Computed values

## K2O in Pnma
r2SCAN meta-GGA results
volume: 20 Å³/atom
expt.: K2O (Fm-3m): volume = 22.22 Å³/atom (diffraction)

## Hf₂SiB₆ in P6/mmm
HSE06 hybrid DFT results
volume: 10 Å³/atom

## FeMn₂Ti₃ in P4/mmm, +1.5% (001) biaxial strain
PET-OMat-S (machine-learned potential) results
volume: 13 Å³/atom

## In₄ZnAs₄S in R3m
r2SCAN+rVV10 results
volume: 27 Å³/atom

## ordered Ba₀.₅Sr₀.₅I₂ in R3̄m
SevenNet-l3i5 (machine-learned potential) results
volume: 46 Å³/atom

## 4H-Ag in P6₃/mmc, +2.4% axial strain in the [112̄0] direction
EAM (force field) results
volume: 17 Å³/atom
expt.: unstrained Ag (P63/mmc): volume = 18.04 Å³/atom (diffraction)

## Cs3KAu2AsP in Pm
optB88-vdW results
volume: 35 Å³/atom

## GaMg₃La₄ in R3̄m
HSE06 hybrid DFT results
volume: 30 Å³/atom

## L12 Pt₃Fe in Pm3̄m, +0.8% (001) biaxial strain
MEAM (force field) results
remark: not the ground state
volume: 14 Å³/atom
expt.: unstrained Pt3Fe (Pm-3m): volume = 14.42 Å³/atom (diffraction)

## NaLiTa2S4 in P-3m1, -1% biaxial strain in the (0001) plane
mBEEF results
volume: 16 Å³/atom

## HfMgN₂ in R3̄m, -1.5% axial strain in the [0001] direction
r2SCAN meta-GGA results
volume: 11 Å³/atom

## ordered Sn₀.₂₅Ge₀.₇₅O₂ in Immm
PET-OMat-S (machine-learned potential) results
volume: 10 Å³/atom

## ordered Sc₀.₂₅In₀.₅Al₀.₂₅N in I4̄
DFT (PBEsol) results
volume: 14 Å³/atom

## Fr4AuBr3 in Cmmm
PET-MAD-S 1.6 (machine-learned potential) results
volume: 49 Å³/atom

## V2TiSiC4 in P3m1, +2.25% uniaxial strain along [0001]
HSE06 hybrid DFT results
volume: 11 Å³/atom

## VGeAs in I4mm
DFT-LDA results
volume: 14 Å³/atom

## ZnMg₂S₃ in Cc
DFT (PBEsol) results
volume: 21 Å³/atom

## LuRbSe₂ in R3̄m
vdW-DF results
volume: 31 Å³/atom
expt.: volume = 29.06 Å³/atom (153 K, diffraction)

## TiO2-II in Pbcn
r2SCAN+D3(BJ)-ATM results
volume: 10 Å³/atom
expt.: TiO2 (P42/mnm): volume = 10.39 Å³/atom (300 K, diffraction)

## MgSe in R3m
PET-MAD-S 1.6 (machine-learned potential) results
volume: 26 Å³/atom

## Zr₃Y in P6̄m2
HISS+SOC results
volume: 26 Å³/atom

## ordered SnPTe₀.₅Se₀.₅ in Imm2
PET-OMat-S (machine-learned potential) results
volume: 26 Å³/atom

## ordered Mo₀.₅W₀.₅Se₃ in P4/n
r2SCAN meta-GGA results
volume: 30 Å³/atom

## cubic Laves phase Cr₂Ta, -1% axial strain in the [111] direction
r2SCAN meta-GGA results
volume: 14 Å³/atom
expt.: unstrained Cr2Ta (P63/mmc): volume = 14.11 Å³/atom (diffraction)

## ordered Pd₄Te₀.₅S₀.₅ in P4̄, -2.4% (001) biaxial strain
DFT (PBEsol) results
volume: 15 Å³/atom

## Ta3AsP2 in Fdd2
PET-MAD-S 1.6 (machine-learned potential) results
volume: 16 Å³/atom

## SnRuCo₂ in Fm3̄m
r2SCAN meta-GGA results
volume: 14 Å³/atom

## Al₂InAsSb₂ in P3m1
PBE0 results
volume: 29 Å³/atom

## ilmenite-type MnGeO3 in R-3
DFT (PBEsol) results
volume: 10 Å³/atom
expt.: MnGeO3 (Pbca): volume = 12.20 Å³/atom (diffraction)

## YCu6Sb in P4/mmm
r2SCAN meta-GGA results
volume: 15 Å³/atom

## infinite-layer CuCaO₂, -1.5% axial strain in the [110] direction
rMS-RPBEl results
volume: 12 Å³/atom

## SeOF₂ in P2₁/m, at p = 1 GPa
HSE06+D3 results
volume: 16 Å³/atom
expt.: SeOF2 (Pca21) at ambient pressure: volume = 16.44 Å³/atom (diffraction)